Simulation summary

When the thallium cerium telluride Tl$_{9}$CeTe$_{6}$ (I4/m, No. 87) is calculated with HSE, the calculated band gap is 0.8 eV.
We ran r²SCAN on Na$_{2}$AmO$_{5}$B (Cmcm, No. 63) and found that its calculated band gap is 0.6 eV.
We ran HSE on Cs$_{2}$IF$_{7}$ (C2/c, No. 15) and found that its calculated band gap is 5.0 eV.
We ran r²SCAN on the potassium copper carbide KCuC$_{2}$ (P4$_{2}$/mmc, No. 131) and found that its calculated band gap is 2.0 eV.
When the strontium bismuth sulfide Sr$_{4}$Bi$_{2}$S (Cmce, No. 64) is calculated with HSE, the calculated band gap is 1.0 eV.
When the potassium indium selenide KInSe$_{2}$ (C2/c, No. 15) is calculated with HSE, the calculated band gap is 2.5 eV. In experiments on KInSe2 (C2/c), the optical gap is 2.71 eV (at an unstated temperature, from a Tauc plot of absorption, on a film).
We ran HSE on Ca$_{8}$P$_{5}$Cl (I-4, No. 82) and found that its calculated band gap is 2.4 eV.
We ran HSE on La2Se3 (P21/m) and found that its calculated band gap is 1.4 eV. Experiment gives La2Se3 (I-43d) a band gap of 2.3 eV.
We ran HSE on the zirconium sulfide Zr$_{5}$S$_{8}$ (R-3m, No. 166) and found that its calculated band gap is 0.0 eV.
We ran r²SCAN on the Ca-Cu-Zn compound Ca$_{4}$Cu$_{3}$Zn (Pmm2, No. 25) and found that its calculated band gap is 0.0 eV.
We ran HSE on YCuMgTe3 (P21/m) and found that its calculated band gap is 1.0 eV.
When the barium silver plutonium oxide Ba$_{3}$Ag$_{2}$PuO$_{9}$ (P-3m1, No. 164) is calculated with HSE, the calculated band gap is 0.2 eV.
We ran HSE on ScCrO3 (Pnma) and found that its calculated band gap is 4.3 eV.
When C15H13Br2MnN3 (P-1) is calculated with HSE, the calculated band gap is 3.1 eV.
We ran r²SCAN on Ca4Cu3Si (Pmm2) and found that its calculated band gap is 0.0 eV.
We ran HSE on BaIr4In2Ge4 (I-42m) and found that its calculated band gap is 0.6 eV.
We ran r²SCAN on NiRu3P2 (Pmc21) and found that its calculated band gap is 0.0 eV.
When Ga$_{3}$Na$_{3}$Te$_{2}$O$_{12}$ garnet is calculated with HSE, the calculated band gap is 4.0 eV.
When MnSn(PO4)2 (P21/m) is calculated with r²SCAN+U, the calculated band gap is 2.0 eV.
When the thallium silver palladium bromide TlAg$_{2}$PdBr$_{8}$ (P2/m, No. 10) is calculated with HSE, the calculated band gap is 0.0 eV.
We ran HSE on the barium silver uranium sulfide Ba$_{2}$AgUS$_{5}$ (Cmc2$_{1}$, No. 36) and found that its calculated band gap is 1.4 eV.
We ran HSE on the potassium lanthanum plutonium telluride K$_{4}$La$_{3}$PuTe$_{8}$ (R-3m, No. 166) and found that its calculated band gap is 1.9 eV.
We ran HSE on the rubidium uranium plutonium sulfide Rb$_{3}$UPu$_{3}$S$_{8}$ (R-3m, No. 166) and found that its calculated band gap is 2.2 eV.
We ran HSE on the barium chromium neptunium oxide Ba$_{3}$Cr$_{2}$NpO$_{9}$ (P-3m1, No. 164) and found that its calculated band gap is 2.7 eV.